First-principles data

Cl2Hg (P-3m1)
functional: evGW0@r2SCAN
calculated minimum vertical band gap: 4.141 eV
experiment: Cl2Hg (Pnma): optical gap = 4.45 eV (300 K, optical absorption edge)

CN4Si2 (Aea2), +0.5% strain applied along the [010] axis
functional: DD-RSH-CAM
calculated minimum vertical band gap: 7.494 eV

Hf2O6SnSr (R3)
functional: HSE
calculated minimum vertical band gap: 4.247 eV
directionally averaged hole effective mass (harmonic mean): 1.028 m_0

GaSiSbN4 (R3)
functional: DD-RSH-CAM
calculated minimum vertical band gap: 3.792 eV

AsBiCa2OSr2 (I4mm), (110)-plane biaxial strain: +3%, cell clamped out of plane
functional: GGA-PBEsol
calculated minimum vertical band gap: 0.940 eV

δ-GaSe (P63mc), shear strain of +1.2% between the [11-20] and [0001] directions
functional: r2SCAN+D3(BJ)
calculated minimum vertical band gap: 1.427 eV
experiment: GaSe (P63mc): band gap = 2.3 eV (film, 3 layers, 77 K, scanning tunnelling spectroscopy)

AsBa3Br2Cl (P4/mmm), using the Sr3AsClBr2 cell parameters
functional: r2SCAN+rVV10
calculated minimum vertical band gap: 0.621 eV

CsLaS2 (R-3m), under biaxial strain of -0.8% in the (11-20) plane
functional: HSE06@PBE
calculated minimum vertical band gap: 3.561 eV